First-principles data

optB86b-vdW predicts that rhombohedral barium titanate ([11-20] axis strained uniaxially by +0.75%) has a volume per atom of 12.9 Å³ per atom. In the lab, unstrained BaTiO3 (R3m) shows a volume of 12.84 Å³/atom (diffraction). DFT-HSE06 predicts that orthorhombic W3S8O (Cmmm) has a vt (polycrystal) of 3.335 km/s and a Debye temperature from elastic constants of 372.8 K. RS-DDH predicts that tetragonal aluminum phosphide (P4_2/mnm) (ε_biax = -1.5% in the (100) plane) has a theoretical direct gap Eg,dir of 2.848 eV. Experiment gives unstrained AlP (zincblende, F-43m) a smallest direct gap of 3.62 eV (298 K). DFT-PBEsol predicts that hexagonal Sr2Ag8ZnHg (P-6m2) (remark: without LO-TO splitting) has a highest Γ-point phonon frequency of 216 cm^-1. DFT-r2SCAN gives Ba2NiCuAs2 (P-6m2) (remark: doubtful: two programs disagree under PBEsol) a ρ0 × λ (∥ c) of 6077 10⁻¹⁶ Ω m². DFT-HSE06 predicts that rhombohedral SrMoF6 (R-3) has an E_form of -3.21 eV atom⁻¹. r2SCAN+rVV10 predicts that monoclinic CdIn2SiAsP3 (Cm) has a mh* (harmonic average over directions) of 0.271 m0 and a ΔE_mix vs. I-42m CdIn2SiAs4 and I-42m CdIn2SiP4 of 2.812 meV per atom. vdW-DF-cx gives cubic LiVCoAl (F-43m) (ε_biax = +1.2% in the (001) plane) a volume per atom of 11.9 Å³ per atom.